First-principles data

According to r²SCAN, rhombohedral Ca4Te3S (R3m) has an average volume per atom of 40.6 Å^3/atom.
At the r²SCAN level, orthorhombic CuAlSeS (I212121) (temperature: 600, carriers: holes, doping: 19) shows an AMSET peak σS² along the most favorable axis divided by σS² along the least favorable axis at equal p-type doping and 600 K of 1.5, a peak p-type ZT at 600 K with an assumed lattice thermal conductivity of 0.52, a valence-band deformation potential of 0.6 eV, a high-frequency dielectric constant used as input to AMSET of 6.5, a zero-frequency dielectric constant ε(0) given to AMSET of 8.4 and an effective POP energy of 46 meV.
According to r²SCAN+U, Ni6GeO8 (Fm-3m) has a site magnetic moment (max.) of 1.67 μ_B, a magnetic polarization J of 0.00 T and an energy of the lowest non-ferromagnetic order relative to the ferromagnetic state of -99 meV per magnetic atom.
At the r²SCAN level, Mn3Ru (Fm-3m) shows a magnetic moment of 1.05 μB/atom.
Experiment gives NaNO3 (R-3c) a bulk modulus of 26.2 GPa. According to r²SCAN, nitratine (sodium nitrate) has a K0 of 32 GPa.
According to r²SCAN+U, monoclinic cobalt pyrovanadate (P21/c) has a shear modulus G of 51 GPa and a Young's modulus of 132 GPa.
At the r²SCAN level, tetragonal Hg2SeS (P-4m2) shows a K0 of 51 GPa.
At the r²SCAN level, trigonal Mg2ZnO3 (P-3m1) shows a computed band gap Eg of 3.91 eV.
At the r²SCANh level, monoclinic Rb4NaTa5O15 (Pm) shows a computed band gap in the presence of spin-orbit coupling of 3.47 eV, a calculated density of 7.73 g/cc and an energy relative to competing phases of 28 meV per atom.
According to r²SCAN, a (001)-oriented tetragonal Cu3Ag surface (P4/nmm) has a vacuum work function of 4.34 eV.
At the r²SCAN level, triclinic Ag5In2Cl12 (P-1) shows a calculated density of 4.13 g/cc, an energy relative to competing phases of 46 meV per atom and a cohesive energy Ec of 2.74 eV per atom.
At the Boltzmann equation in r²SCAN+U level, tetragonal LiNiNbO4 (P4322) (remark: without scattering by spins) shows a κL,max/κL,min at 300 K from the r²SCAN+U phonon BTE of 1.05, a smallest principal value of the lattice thermal conductivity tensor at 300 K from the Boltzmann transport equation with r²SCAN+U of 4.84 W/m-K and an average lattice thermal conductivity at 300 K (r2SCAN+U) of 4.92 W/m-K.
According to r²SCAN+DMFT at 600 K, paramagnetic, with an assumed rate for phonons, 4H-barium rhodate (remark: with mostly assumed scattering) has a ρ_DMFT(600 K) of 264 μΩ-cm and a DMFT Seebeck coefficient at 600 K of 29.2 uV/K.
At the r²SCAN+rVV10 level, the (02-21) surface of Ta2Be3Zn (R-3m) shows a vacuum work function of 4.15 eV.
According to r²SCAN with the gap of HSE06, with independent particles, CaPbZr2O6 (Pmc21) has a film extinction coefficient at 532 nm of 0.00 and a film RI at 532 nm of 2.27.
At the r²SCAN level, LaRhSn (P-62m) shows a calculated density of 8.66 g/cc, an energy relative to competing phases of -56 meV per atom, a cohesive energy Ec of 5.15 eV per atom and a total DOS at the Fermi energy of 0.83 per eV per atom.
At the GGA-PBEsol level, a (001)-oriented monoclinic InZr2Te4 surface (P2/m) shows a surface energy γ of 0.12 J m-2.
According to r²SCAN, Te2SeO7 (Pmn21) has a K0 of 28 GPa.
At the HSE level, cubic Hg4TeSe3 (P-43m) shows a computed band gap Eg of 0.00 eV.
At the Boltzmann equation in r²SCAN+U level, monoclinic Mn2V3O8 (C2/m) shows a wave-like tunneling fraction of the lattice thermal conductivity at 300 K from the Boltzmann transport equation with r2SCAN+U of 10.58 % and an average phonon linewidth-to-frequency ratio at 300 K from the Boltzmann transport equation with r2SCAN+U of 3.30 %.
According to Meep, on r²SCAN, tetragonal AcIn5 (P4/mmm) has a WGP extinction ratio at 248 nm of 15.2 dB and a transmission of the wire grid at 248 nm of 46 %.
According to r²SCAN+rVV10, monoclinic LaMoO4 (C2/c) has a calculated density of 6.08 g/cc, an energy relative to competing phases of 31 meV per atom and a cohesive energy Ec of 6.53 eV per atom.
At the HSE level, monoclinic Bi3SbSe6 (P21/m) shows a computed band gap Eg of 1.15 eV.
In the lab, ZnSnAsP (alloy, I-42d) shows a thermal conductivity of 2.3 W/(m K) (300 K, flash thermal diffusivity). According to r²SCAN+rVV10, monoclinic ZnSnAsP (Cc) (temperature: 300) has a lattice thermal conductivity κL in the c direction at 300 K from the phonon BTE with the r2SCAN functional of 23.37 W/m-K.
According to r²SCAN, Ba5Bi2O2 (Ima2) has an average volume per atom of 36.1 Å^3/atom.
At the r²SCAN+U level, orthorhombic Mg2VO3 (Immm) shows a K0 of 173 GPa.
According to derived from AMSET without the carriers' screening of phonons (r²SCAN's bands fitted to HSE06's, with spin-orbit coupling), and from the phonons' Boltzmann equation (r²SCAN+rVV10), orthorhombic tetraindium tritelluride (Pnnm) has a p-type zT_max at 600 K with κ_lat extrapolated from 300 K of 0.62.
At the r²SCAN level, tetragonal Y2GeS (I41/amd) shows a magnetic moment of 0.00 μB/atom.
According to r²SCAN, rhombohedral Li3Cu3Ga2 (R3m) has a computed band gap Eg of 0.00 eV.
According to r²SCAN, cubic SnSi3 (Pm-3m) has a shear modulus G of 20 GPa and a Young's modulus of 55 GPa.
According to Boltzmann equation in r²SCAN, with Al's mass set to 127.6, rhombohedral In3AlO6 (R-3) (temperature: 300, mass of: Al, mass: 127.6) has an average lattice thermal conductivity at 300 K (BTE, r2SCAN) with the atomic mass of one element changed of 12.01 W/m-K, a phonon thermal conductivity κph in the highest-κ direction at 300 K, from the Boltzmann equation with r2SCAN and a modified mass for one element of 12.61 W/m-K, a smallest principal component of the lattice thermal conductivity tensor at 300 K from the Boltzmann transport equation with r²SCAN and a modified mass for one element of 10.80 W/m-K, a κ_lat anisotropy ratio (max/min) at 300 K from the r2SCAN phonon BTE with mass substitution on a single element of 1.17, a mean phonon thermal conductivity of the isotopically pure crystal at 300 K from the Boltzmann transport equation in r2SCAN, with the mass of one element altered of 12.01 W/m-K and a mean fractional linewidth ⟨Γ/ω⟩ at T = 300 K from the phonon BTE (r2SCAN, one element assigned a different mass) of 1.86 %.
According to r²SCAN, trigonal Cd5Se4S (P3m1) has an average volume per atom of 28.1 Å^3/atom.